(100) Ni3SiB surface (C2/m, No. 12), no spin / r²SCAN / γ_surf: 1.92 J/m^2
Ta2MnZn2O8 (C2/c, No. 15) / r2SCAN+rVV10 / calculated VBM–CBM gap: 2.47 eV
Ga2AuCuTe2Se2 (C2, No. 5) / r2SCAN+rVV10 / density: 6.63 g/cc / energy above the convex hull of competing phases: 77 meV per atom / cohesive energy of the solid: 3.39 eV per atom
(10-14) ScGaB2O6 surface (R-3, No. 148) / r²SCAN / r2SCAN-calculated energy of nondissociative adsorption of H2: -0.18 eV
(110) Mo4Gd4O11 surface (Pbam, No. 55) / r²SCAN (remark: may be polar) / γ_surf: 1.57 J/m^2
ilmenite-type TlSbO3 / vdW-DF-cx / volume per atom: 17.7 Å³ per atom [measured: TlSbO3 (P6322): volume 17.40 Å³/atom (diffraction)]
CdHg2Te2Se (Cmc21, No. 36), interstitial gallium / the study of a defect (r2SCAN+rVV10, against HSE06's band edges) / ΔE_f of the defect at midgap under optimal growth conditions for its formation: 1.10 eV / interstitial formation energy at mid-gap (elemental reference): 0.38 eV
LaRhO3 (Pnma), (111) surface / r²SCAN (remark: may be polar) / γ_surf: 1.71 J/m^2
(130) GaZr4C2 surface (Cmcm, No. 63) / r2SCAN+rVV10 / work function φ: 3.80 eV
cubic antiperovskite Ba3SbN (Pm-3m) / r²SCAN / bulk modulus B: 41 GPa
BaInBi (P3m1), (11-20) surface / r²SCAN (remark: on (11−20), next to Ba and In) / dissociation barrier of adsorbed H2O (r2SCAN): 0.65 eV / r²SCAN co-adsorption energy of adjacent H2O fragments: -1.17 eV / H2O dissociation TS energy (r2SCAN): -0.021 eV
CaZnSi (P63/mmc), (10-12) surface / r²SCAN / γ_surf: 1.05 J/m^2
gamma-Ti3O5 / r2SCAN+U (remark: the magnetic order is undecided) / site magnetic moment (max.): 0.61 μB / saturation magnetization: 0.27 T / energy advantage of parallel spin alignment over the best alternative arrangement: 1 meV per magnetic atom
CdBe4Te5 (I-4m2), Li on Be's site / the study of a defect (r2SCAN+rVV10, against HSE06's band edges) / impurity formation energy for a Fermi level at the center of the band gap: -0.28 eV
ZrHf3N (Cm, No. 8) / r²SCAN / E_form: -0.81 eV per atom
W7Ba8N24Se (P1, No. 1) / HSE / E_form: -0.47 eV per atom